First-principles data

When substitutional germanium on the silicon site (Ge_Si) in ThTc2Si2 (space group I4/mmm) (1 in every 10, with +1.6% equibiaxial strain parallel to (001) in the ordered crystal's frame) is calculated with DFT (PBEsol), the substitution energy is 0.52 eV. We ran DFT (r2SCAN) on the (010) face of ordered AlP0.75As0.25 (space group Cm) (9.8 Å thin film) and found that its computed smallest direct gap is 1.502 eV. When the (101) face of TiSb2 (titanium diantimonide) (space group I4/mcm) (10.8 Å thin film) is calculated with DFT (PBEsol), the surface energy is 1.09 J/m². We ran DFT (LDA) on the (010) face of Si2P2O (space group Cmc21) (12.7 Å thin film) (remark: doubtful: it includes the strain energy of another functional's geometry) and found that its surface energy is 0.93 J/m². When the (001) surface of θ-Al2O3 (space group C2/m) (5.5 Å film) is calculated with rigid-ion Morse (force field), the surface energy is 1.91 J/m². Experimentally, Al2O3 (phase not stated) has a mean surface energy of 0.905 J/m² (polycrystal). When the (11-20) face of BaHfS3 (barium hafnium sulfide) (space group P3m1) (4.4 Å thin film) is calculated with DFT (PBEsol), the surface energy is 0.21 J/m². We ran DFT (PBEsol) on the (11-20) face of ordered Sc0.5In0.25Al0.25N (space group R-3m) (7.9 Å thin film) and found that its mean distance to the nearest neighbour is 2.078 Å, its distance between the film's outermost nuclei is 6.668 Å and its shortest distance between two atoms is 1.923 Å. We ran LDA (VWN) on the (111) face of CaF2-type nickel disilicide (6.2 Å thin film) (remark: doubtful: it includes the strain energy of another functional's geometry) and found that its surface energy is 1.32 J/m². When Fe9In2GeC3 (space group P-3m1) is calculated with DFT (PBEsol), the volume is 10.8 Å³ per atom. When TiGeSi2N4O2 (space group P1) is calculated with SevenNet-l3i5 (machine-learned potential), the energy of formation is -1.42 eV per atom. We ran Stillinger-Weber (force field) on Cd3Hg3S3Te2Se (space group P31m) and found that its bulk modulus is 54 GPa. When CoGa2 (space group P4/mmm) is calculated with AM05, the density of states within about 0.2 eV of the Fermi level is 0.478 states/eV per atom and the mean Fermi velocity is 4.850 10⁵ m/s. We ran DFT (LDA) on a freestanding sheet of α-tin monoxide (space group P4/nmm) (3-layer-thick film) and found that its computed band gap is 0.55 eV. Measurements on SnO (P4/nmm) find an optical gap of 4.2 eV (nanostructure, 1 layer, electron energy-loss onset). When the (110) face of L10 PdHg (12.7 Å thin film) is calculated with DFT (LDA), the work function is 4.87 eV. We ran RPBE on D022 titanium trialuminide (space group I4/mmm) (remark: doubtful: it includes the strain energy of another functional's geometry) and found that its energy of formation is -0.38 eV per atom. In experiments on it, the formation enthalpy is -34 kcal/mol. We ran RPBE on a sheet of BN and found that its electron affinity is 1.17 eV. When YBiSSe2 (space group R3m) is calculated with PET-OMat-S+D3(BJ) (machine-learned potential), the energy of formation is -1.22 eV per atom. When Ta3VO10 (space group Amm2) is calculated with WC, the computed widest gap near the Fermi level is 1.852 eV and the computed gap between filled and empty levels is 1.852 eV. When a neutral barium vacancy (V_Ba) in tetragonal barium titanate (space group P4mm) (30-atom supercell) is calculated with HSEsol, the computed widest gap near the Fermi level is 2.565 eV, the computed gap between filled and empty levels is 0.000 eV and the largest spin moment on one atom is 0.399 μB. As measured, BaTiO3 (P4mm) has a band gap of 3.3 eV (n-type). We ran DFT (PBE) on the (100) face of YAlGe (space group Cmcm) (6.1 Å thin film) and found that its work function is 3.48 eV. When the (11-20) face of ordered PbS0.6Se0.2Te0.2 (space group R3m) (6.4 Å thin film) is calculated with DFT (PBEsol), the surface energy is 0.50 J/m². When a neutral As-on-Sb antisite (site 2 of 4) in InGaAlSb2As (space group Pm) (24-atom cell, from the pure elements) is calculated with LAK (remark: doubtful: it includes the strain energy of another functional's geometry), the defect formation energy is -0.65 eV. We ran DFT (PBEsol) on a neutral tungsten vacancy (V_W) (next to 4 Nb and 4 W) in Nb2W3 (space group I4/mmm) (25-atom cell, W-rich growth conditions) and found that its defect formation energy is 3.76 eV. We ran DFT (r2SCAN) on a (0001) film of Fe3Sn (about 8 Å thick, with Si for the outermost Sn) and found that its net moment is 1.95 μB per atom.